chalcopyrite CuGaSe$_{2}$, (001) in-plane biaxial strain of +1.5%
functional: PET-OMat-S (machine-learned potential)
volume: 22.9 Å³ per atom
expt.: unstrained CuGaSe2 (I-42d): volume 21.76 Å³/atom (293 K, diffraction)

rhombohedral GeSe (space group No. 160), (0001) in-plane biaxial strain of +1%
functional: PET-MAD-S 1.6 (machine-learned potential)
remark: doubtful: it relaxed to a cell whose proportions differ from the given one's by over 8%
volume: 23.7 Å³ per atom
expt.: unstrained GeSe (Pnma): volume 22.91 Å³/atom (diffraction)

Mg$_{6}$As$_{3}$Bi (space group No. 166), (0001) in-plane biaxial strain of -1.5%
functional: DFT (PBEsol)
lattice constant a: 9.014 Å
lattice constant c: 10.48 Å
density: 3.916 g/cm³
mean distance to the nearest neighbour: 2.663 Å
shortest distance from Bi to its first shell of neighbours: 2.869 Å
longest distance from Bi to its first shell of neighbours: 2.869 Å

HfZrN$_{2}$ (hafnium zirconium nitride) (space group No. 123)
functional: r2SCAN meta-GGA
remark: doubtful
mean Fermi velocity: 10.48 10⁵ m/s